Computed values

Calculations on GdCuO2 (P63/mmc) (-2% biaxial strain in the (0001) plane) with PBEsol yield a volume of 15.3 Å3/atom. Calculations on FePb2 (Fmmm) with HSE06 yield a volume of 23.7 Å3/atom. With rVV10, we obtain for AsP (P-3m1) (at 6 GPa) a volume of 20.1 Å3/atom. Calculations on Fr2RbBiH6 (Fm-3m) with HSE12 yield a volume of 24.8 Å3/atom. Calculations on Pb (Fm-3m) with LDA yield a volume of 29.0 Å3/atom. Experimentally, it has a volume of 30.32 Å³/atom (diffraction). With rev-vdW-DF2, we obtain for Y3PdAg2 (P4/mmm) (at 1.5 GPa) a volume of 22.2 Å3/atom. Calculations on gold monoiodide (P-3m1) with PBEsol+D3(BJ) yield a volume of 28.0 Å3/atom. In experiments on AuI (P42/ncm), the volume is 32.48 Å³/atom (diffraction). With r2SCAN, we obtain for Ni2GeO4 (Fd-3m) a volume of 9.9 Å3/atom.